Computed values

1. Fr3FeF6 (Fm-3m, cubic), (1 1 0) face, slab thickness = 10.1 Å: sX-LDA computed band gap 6.4 eV
2. Ca4AuZn (P4/mmm, tetragonal), (1 0 1) face, slab thickness = 10.5 Å: optB88-vdW computed band gap 0.0 eV
3. CsRb2MgBr5 (Immm, orthorhombic): HISS computed band gap 5.5 eV
4. VCu3O6 (Cmc21): HSEsol computed band gap 2.1 eV
5. rutile vanadium(IV) oxide (P42/mnm, tetragonal), (1 0 1) face, slab thickness = 11.9 Å: HSE06 hybrid DFT computed band gap 0.0 eV; vs lab value: bulk VO2 (P21/c): band gap 0.6 eV
6. K2PbSn2Se4 (C2/m, monoclinic), (0 1 0) face, slab thickness = 4.2 Å: HSE06 hybrid DFT computed band gap 1.7 eV
7. LaScP (I4/mmm), (100) surface, 6.3 Å film: HSE06 hybrid DFT computed band gap 0.0 eV
8. Ti2Ir (I4/mmm, tetragonal): mTASK computed band gap 0.0 eV
9. Sc3BiS6 (P21/m, monoclinic): DFT (PBEsol) computed band gap 1.4 eV
10. In4Ga2SbP5 (C2, monoclinic): r2SCAN meta-GGA computed band gap 0.7 eV
11. Rh2CuAl (Fm-3m, cubic), (1 1 0) face, slab thickness = 8.3 Å: r2SCAN meta-GGA computed band gap 0.0 eV
12. BaPtBi (P63/mmc, hexagonal): v2-sregTM computed band gap 0.0 eV
13. Zr2AgZn6 (P6/mmm, hexagonal), (11-20) face, slab thickness = 7.6 Å: DFT (PBEsol) computed band gap 0.0 eV
14. LiAuS2 (C2/m, monoclinic), (1 0 0) face, slab thickness = 13.4 Å: DFT-LDA computed band gap 0.4 eV
15. CuPS (Pnma), (010) surface, 8.8 Å film: HSE06 hybrid DFT computed band gap 0.0 eV
16. Al4PAs3 (P3m1), (11-20) surface, 7.9 Å film: HSE06 hybrid DFT computed band gap 2.5 eV
17. Rb2Co2NiS4 (Fmmm, orthorhombic), (1 1 0) face, slab thickness = 4.9 Å: HSE06 hybrid DFT computed band gap 1.3 eV
18. VPt3S3Se5 (Cm, monoclinic): HSE06+D3(BJ) computed band gap 0.0 eV
19. KMnO4 (Pnma): HSE06 hybrid DFT computed band gap 3.5 eV
20. Al2GaTe3 (C2/m, monoclinic): AM05 computed band gap 0.0 eV
21. Ag2CuIn4 (C2/m, monoclinic), (1 1 0) face, slab thickness = 8.1 Å: HSE06 hybrid DFT computed band gap 0.0 eV
22. dilithium oxide (Li2O) (P42/mnm, tetragonal), (0 0 1) face, slab thickness = 12.2 Å: HISS computed band gap 5.1 eV; vs lab value: bulk Li2O (Fm-3m): band gap 8.0 eV
23. La3In2Ga2 (C2/m, monoclinic), (0 1 0) face, slab thickness = 4.1 Å: HSE12 computed band gap 0.0 eV
24. TiZrS4 (C2/c, monoclinic): LC-ωPBE computed band gap 5.9 eV
25. GaSb (P42/mnm), (001) surface, 6.5 Å film: vdW-DF-cx computed band gap 0.0 eV; vs lab value: bulk GaSb (zincblende, F-43m): band gap 0.75 eV (300 K, direct)
26. In2AlP3 (Cmc21, orthorhombic), (0 1 0) face, slab thickness = 10.5 Å: HSE12s computed band gap 1.9 eV
27. Sr2PdNiAs4 (Amm2, orthorhombic): HISS computed band gap 0.0 eV
28. BaRhTeO6, thin (11-20)-oriented layer, thickness t ≈ 8 Å (ordered-cell indices): PBEsol+DMFT computed band gap 0.0 eV
29. Sc5Bi (Cmmm, orthorhombic), (1 0 0) face, slab thickness = 4.5 Å: HSEsol+SOC computed band gap 0.0 eV
30. Hf2CuGa2 (P4/mbm), (100) surface, 9.5 Å film: BEEF-vdW computed band gap 0.0 eV
31. ScTiRu6B (F-43m, cubic): HSE06 hybrid DFT computed band gap 0.0 eV
32. Ag3Cu7 (P4/mmm, tetragonal): r2SCAN meta-GGA computed band gap 0.0 eV